Simulation summary

* AlCuSi2O6 (C2/c): PBEsol unit-cell edge length a 10.66 Å, cell parameter along the b axis 11.10 Å, cell parameter along the c axis 5.316 Å
* cesium telluride (Cs2Te) (Pnma): PBEsol unit-cell edge length a 9.234 Å, cell parameter along the b axis 5.705 Å, cell parameter along the c axis 11.38 Å, crystallographic density D_x 4.360 g/cm³, mean nearest-neighbor separation 3.730 Å, minimum nearest-neighbour distance 3.668 Å [lab value: a = 9.512, b = 5.838, c = 11.748 Å (on the paper's own axes), density 4.3 g/cm³ (pycnometric)]
* indium gallium antimonide (In2GaSb3) (I-4m2): PBE unit-cell edge length a 4.605 Å, cell parameter along the c axis 19.43 Å, crystallographic density D_x 5.357 g/cm³, mean nearest-neighbor separation 2.795 Å, minimum nearest-neighbour distance 2.737 Å
* indium arsenide (InAs), (110) film, about 9 Å thick: PBEsol unit-cell edge length a 4.305 Å, cell parameter along the b axis 6.088 Å, mean nearest-neighbor separation 2.620 Å, thickness between the outermost atoms 7.029 Å